Al<sub>7</sub>Ga<sub>2</sub>P<sub>3</sub>As<sub>6</sub> (Cm, monoclinic) by r²SCAN (remark: doubtful: it includes the strain energy of another functional's geometry) → energy of formation -0.62 eV per atom
cubic BAs (F-43m) by r²SCAN → energy of formation -0.11 eV per atom
WMo<sub>3</sub>TeS<sub>4</sub>Se<sub>3</sub> (Pm, monoclinic) by LAK (remark: doubtful: it includes the strain energy of another functional's geometry) → energy of formation -0.71 eV per atom
CoNi<sub>4</sub>Si<sub>10</sub> (Immm, orthorhombic) by LDA (remark: doubtful: it includes the strain energy of another functional's geometry) → energy of formation -0.50 eV per atom
HfSnSe4 (P2/m) by PET-OMAD-S (machine-learned potential) (remark: doubtful: it includes the strain energy of another functional's geometry) → energy of formation -0.79 eV per atom
Sr<sub>2</sub>TiRuO<sub>6</sub> (P4/mmm, tetragonal) by SevenNet-l3i5 (machine-learned potential) → energy of formation -2.45 eV per atom
TaNbW<sub>2</sub>SSe<sub>7</sub> (Pm, monoclinic) by rev-vdW-DF2 (remark: doubtful: it includes the strain energy of another functional's geometry) → energy of formation -0.71 eV per atom
Hg<sub>2</sub>SSe (P3m1, trigonal) by r2SCAN+D4 (remark: doubtful: it includes the strain energy of another functional's geometry) → energy of formation -0.24 eV per atom
orthorhombic diantimony triselenide by rev-vdW-DF2 → energy of formation -0.27 eV per atom [expt.: formation enthalpy = -128.7 kJ/mol (298.15 K)]
GaInO<sub>3</sub> (R32, rhombohedral) by LDA (remark: doubtful: it includes the strain energy of another functional's geometry) → energy of formation -2.00 eV per atom
hafnium zirconate (P2<sub>1</sub>, monoclinic) by SevenNet-l3i5+D3(BJ) (machine-learned potential) → energy of formation -3.52 eV per atom
In<sub>2</sub>Ga<sub>2</sub>AlSb<sub>5</sub> (C222<sub>1</sub>, orthorhombic) by GGA-PBEsol → energy of formation -0.08 eV per atom
Ga2AsP (Cm) by PBE+D3(BJ) (remark: doubtful: it includes the strain energy of another functional's geometry) → energy of formation -0.33 eV per atom
AuAl (Pnma, orthorhombic) by MACE-MPA-0 (machine-learned potential) → energy of formation -0.40 eV per atom [expt.: AuAl (phase not stated): formation enthalpy = -18.5 kcal/mol, or -0.401 eV/atom (298 K)]
Co<sub>2</sub>GeSi (C2/m, monoclinic) by MACE-MPA-0 (machine-learned potential) → energy of formation -0.35 eV per atom
HfTiO4 (P2/c) by GGA-PBE → energy of formation -3.28 eV per atom [expt.: HfTiO4 (orthorhombic alpha-PbO2 type, disordered, Pbcn): formation enthalpy = -2034 kJ/mol (powder, 298 K, oxide-melt solution calorimetry with tabulated oxide enthalpies)]
HfTiVN<sub>3</sub> (P3m1, trigonal) by GGA-PBEsol → energy of formation -1.66 eV per atom
Cs2LiGaCl6 (R-3m) by GGA-PBEsol → energy of formation -1.73 eV per atom
silver hydrogen difluoride (R-3m, rhombohedral) by r²SCAN (remark: doubtful: it includes the strain energy of another functional's geometry) → energy of formation -1.41 eV per atom
disilicon dinitride oxide (Cmc2<sub>1</sub>, orthorhombic) by SevenNet-0 (machine-learned potential) → energy of formation -1.69 eV per atom [expt.: formation enthalpy = -925 kJ/mol (sinoite, 298.15 K)]
In<sub>3</sub>Al<sub>3</sub>P<sub>3</sub>SbAs<sub>2</sub> (Pm, monoclinic) by PET-OMat-S (machine-learned potential) → energy of formation -0.32 eV per atom
Hg4ZnSe5 (R3m) by PET-OMat-S (machine-learned potential) → energy of formation -0.28 eV per atom
Cu<sub>3</sub>Ni (Pm-3m, cubic) by PET-OMat-S (machine-learned potential) → energy of formation 0.01 eV per atom
HfTaSe<sub>4</sub> (P2/m, monoclinic) by LDA (remark: doubtful: it includes the strain energy of another functional's geometry) → energy of formation -1.05 eV per atom